Simulation summary

Ga2Al3 in R-3m by PBEsol+D3(BJ) (remark: doubtful: it includes the strain energy of another functional's geometry) → energy of formation 0.00 eV per atom
monoclinic Ag<sub>3</sub>PdZn<sub>2</sub>Si<sub>4</sub> in C2, no. 5 by rev-vdW-DF2 (remark: doubtful: it includes the strain energy of another functional's geometry) → energy of formation 0.13 eV per atom
PdPtSi4 in Fdd2 by GAM (remark: doubtful: it relaxed to a cell whose proportions differ from the given one's by over 8%) → energy of formation -0.12 eV per atom
monoclinic Sn<sub>5</sub>BiSe<sub>6</sub> in C2/m, no. 12 by vdW-DF-C09 (remark: doubtful: it includes the strain energy of another functional's geometry) → energy of formation -0.47 eV per atom
Ti5NbIr6 in Immm by r²SCAN+SOC (remark: doubtful: it includes the strain energy of another functional's geometry) → energy of formation -0.92 eV per atom
hexagonal sodium diselenide (NaSe) in P6<sub>3</sub>/mmc, no. 194 by HSE06 → energy of formation -0.93 eV per atom [experiment: formation enthalpy -1.005 eV/atom (reaction calorimetry in liquid ammonia)]
monoclinic Ta<sub>2</sub>W<sub>4</sub>Mo in Cm, no. 8 by PBEsol → energy of formation -0.09 eV per atom
SrAgGe3 in I4mm by PET-OMat-S (machine-learned potential) → energy of formation -0.30 eV per atom
Cu3InSe4 in I-42m by r2SCAN → energy of formation -0.38 eV per atom
Fe5CoPt4 in Pmmm by OFR2 (remark: doubtful: it includes the strain energy of another functional's geometry) → energy of formation -0.16 eV per atom
Mg3Y2Cu in P63/mmc by r²SCAN+SOC (remark: doubtful: it includes the strain energy of another functional's geometry) → energy of formation -0.08 eV per atom
tetragonal V<sub>8</sub>Sn in I4/mmm, no. 139 by HSE06 (remark: doubtful: it includes the strain energy of another functional's geometry) → energy of formation -0.07 eV per atom
tetragonal NbMn<sub>4</sub>P<sub>2</sub> in P4<sub>2</sub>/mnm, no. 136 by PBEsol → energy of formation -0.70 eV per atom
In3P2As in Pmn21 by HSE06 → energy of formation -0.34 eV per atom
cubic Y<sub>2</sub>CuGa in Fm-3m, no. 225 by LDA (remark: doubtful: it includes the strain energy of another functional's geometry) → energy of formation -0.41 eV per atom
orthorhombic CsBi<sub>2</sub>F<sub>7</sub> in Cmmm, no. 65 by HSE06 → energy of formation -2.57 eV per atom
orthorhombic lanthanum aluminate (LaAlO<sub>3</sub>) in Imma, no. 74 by vdW-DF-cx (remark: doubtful: it includes the strain energy of another functional's geometry) → energy of formation -3.69 eV per atom [experiment: La2Al2O6 (R-3c): formation enthalpy -3588 kJ/mol (298 K)]
orthorhombic Ta<sub>3</sub>NbPd<sub>8</sub> in Immm, no. 71 by MS-B86bl (remark: doubtful: it includes the strain energy of another functional's geometry) → energy of formation -0.47 eV per atom
monoclinic InAl<sub>2</sub>P<sub>3</sub> in C2/m, no. 12 by PET-OMAD-S (machine-learned potential) → energy of formation -0.23 eV per atom
orthorhombic YFeAl<sub>4</sub> in Pmma, no. 51 by mBEEF (remark: doubtful: it includes the strain energy of another functional's geometry) → energy of formation -0.45 eV per atom
rhombohedral Sn<sub>6</sub>B<sub>3</sub>O<sub>9</sub>BrCl<sub>2</sub> in R3, no. 146 by SevenNet-0 (machine-learned potential) → energy of formation -1.71 eV per atom
BaMgAuZn in R3m by PBEsol → energy of formation -0.41 eV per atom
In2Al3Sb5 in I-4m2 by r2SCAN → energy of formation -0.25 eV per atom
tetragonal Zr2Pt2AlBi in I-42d by PET-OMat-S+D3(BJ) (machine-learned potential) → energy of formation -0.87 eV per atom
rhombohedral Zr<sub>3</sub>TaTe<sub>8</sub> in R-3m, no. 166 by PET-MAD-S 1.6 (machine-learned potential) (remark: doubtful: it includes the strain energy of another functional's geometry) → energy of formation -0.89 eV per atom
monoclinic In<sub>2</sub>GaAs<sub>2</sub>Sb in Pm, no. 6 by PET-OMat-S (machine-learned potential) → energy of formation -0.20 eV per atom
Ga4AlP4As in I-4m2 by PET-OMAD-S (machine-learned potential) → energy of formation -0.41 eV per atom
tetragonal Ni<sub>3</sub>Ge in I4/mmm, no. 139 by rev-vdW-DF2 (remark: doubtful: it includes the strain energy of another functional's geometry) → energy of formation -0.25 eV per atom [experiment: Ni3Ge (Pm-3m): formation enthalpy -117 kJ/mol]
orthorhombic LiCu<sub>2</sub>Ag<sub>2</sub>Zn<sub>4</sub> in Immm, no. 71 by LDA (remark: doubtful: it includes the strain energy of another functional's geometry) → energy of formation -0.07 eV per atom
hexagonal ScNi<sub>3</sub>Ga<sub>2</sub> in P6<sub>3</sub>/mmc, no. 194 by HSE06 (remark: doubtful: it includes the strain energy of another functional's geometry) → energy of formation -0.60 eV per atom
monoclinic Mn<sub>2</sub>Ag<sub>2</sub>AlS<sub>6</sub> in C2/m, no. 12 by HSE06 (remark: doubtful: it includes the strain energy of another functional's geometry) → energy of formation -0.58 eV per atom
orthorhombic Ta<sub>3</sub>NbW<sub>5</sub> in Imm2, no. 44 by PET-OMat-S (machine-learned potential) → energy of formation -0.06 eV per atom